- Sc4Se3Te3 (space group C2), +3.6% shear strain between [010] and [001]: PBEsol strain energy per atom 2.720 meV per atom, τ<sub>shear</sub> 0.959 GPa
- Si2CGe (space group Pmm2): PET-OMAD-S (machine-learned potential) E<sub>f</sub> 0.33 eV/atom
- ordered PtGe<sub>0.25</sub>Si<sub>0.75</sub> (space group R3m): PBEsol DOS near E<sub>F</sub> (about ±0.2 eV) 0.223 states/eV per atom
- GaIn<sub>2</sub>As<sub>3</sub> (space group Cmcm): PBEsol lattice parameter along the a axis 4.360 Å, unit-cell edge length b 24.56 Å, cell length c 5.686 Å, D<sub>calc</sub> 5.718 g cm⁻³, ⟨d<sub>NN</sub>⟩ 2.580 Å, distance from indium to the closest atom in its first coordination shell 2.676 Å
- LiAu<sub>2</sub> (space group P-3m1), +1.2% biaxial strain in the (0001) plane: PBEsol lattice parameter along the a axis 2.858 Å, cell length c 6.792 Å, D<sub>calc</sub> 13.86 g cm⁻³, ⟨d<sub>NN</sub>⟩ 2.691 Å, distance from lithium to the closest atom in its first coordination shell 2.691 Å, longest Li bond length in the first coordination shell 2.858 Å
- Ba<sub>2</sub>YTi<sub>3</sub>O<sub>8</sub> (space group P4/mmm): rSCAN (remark: doubtful: it includes the strain energy of another functional's geometry) E<sub>f</sub> -3.33 eV/atom
- As<sub>2</sub>O<sub>3</sub>, two-dimensional (2D) nanosheet: rSCAN E<sub>vac</sub> − E<sub>CBM</sub> 1.82 eV
- ZrWSn<sub>2</sub>Se<sub>4</sub>S<sub>4</sub> (space group C2/m), +0.75% biaxial strain in the (100) plane: r2SCAN average volume per atom 25.6 Å3/atom
- SrLaCuO<sub>4</sub> (space group I4mm), +3% biaxial strain in the (001) plane: r2SCAN out-of-plane strain ε<sub>⊥</sub> for the (001) orientation -2.601 %
- Ca<sub>2</sub>TiSnO<sub>6</sub> (space group P4/mmm): MACE-MPA-0 (machine-learned potential) (remark: without LO-TO splitting) ω<sub>max</sub>(Γ) 807 1/cm
- ordered Sn<sub>0.25</sub>Si<sub>0.25</sub>Ge<sub>0.5</sub> (space group P3m1), +2% biaxial strain in the (0001) plane: LDA lattice parameter along the a axis 4.146 Å, cell length c 6.703 Å, D<sub>calc</sub> 4.861 g cm⁻³, ⟨d<sub>NN</sub>⟩ 2.494 Å, distance from silicon to the closest atom in its first coordination shell 2.496 Å, longest Si bond length in the first coordination shell 2.588 Å
- Cs<sub>2</sub>Mn<sub>2</sub>Sb<sub>2</sub>O<sub>7</sub> (space group Imm2): PBE+U average volume per atom 23.1 Å3/atom
- LiSbS2 (space group P-3m1): PET-MAD-S 1.6+D3(BJ) (machine-learned potential) bulk modulus 48 GPa
- BiInO3 (space group Pnma), +3% biaxial strain in the (001) plane, other dimensions held: PET-OMAD-S+D3(BJ) (machine-learned potential) strain energy per atom 23.66 meV per atom, average in-plane stress (σ<sub>xx</sub> + σ<sub>yy</sub>)/2 (tensile > 0) 8.624 GPa
- PbZnZr<sub>2</sub>O<sub>6</sub> (space group P4/mmm): PBEsol average volume per atom 13.9 Å3/atom
- sodalite-type MgO: rVV10 average volume per atom 14.8 Å3/atom [experiment: MgO (Fm-3m): volume = 9.28 Å³/atom (77 K, diffraction)]
- B2 AuZn (space group Pm-3m): BLYP DOS near E<sub>F</sub> (about ±0.2 eV) 0.257 states/eV per atom, average v<sub>F</sub> 14.54 10⁵ m/s
- PbCuTiO4 (space group I4mm): PBE average volume per atom 13.0 Å3/atom
- ordered Zr<sub>0.5</sub>Ti<sub>0.5</sub>Sn (space group Pmn2<sub>1</sub>), -0.75% biaxial strain in the (010) plane: r2SCAN lattice parameter along the a axis 4.206 Å, unit-cell edge length b 7.340 Å, cell length c 5.570 Å, D<sub>calc</sub> 7.271 g cm⁻³, ⟨d<sub>NN</sub>⟩ 2.813 Å, distance from zirconium to the closest atom in its first coordination shell 2.871 Å
- Co<sub>5</sub>PdNi (space group Cm): MACE-MPA-0 (machine-learned potential) average volume per atom 11.7 Å3/atom
- alpha-Ti<sub>3</sub>Au: MACE-MPA-0 (machine-learned potential) average volume per atom 16.8 Å3/atom [experiment: volume = 17.83 Å³/atom (diffraction)]
- CuAlTi2O6 (space group R3): r2SCAN+D3(BJ) (remark: doubtful) static relative permittivity 25.5
- kieserite-type MgH<sub>2</sub>SeO<sub>5</sub>: HSE03 calculated E<sub>g</sub> 5.42 eV
- TlSbO<sub>2</sub> (space group P4mm), -2.25% biaxial strain in the (001) plane: PBEsol+D3(BJ) average volume per atom 16.8 Å3/atom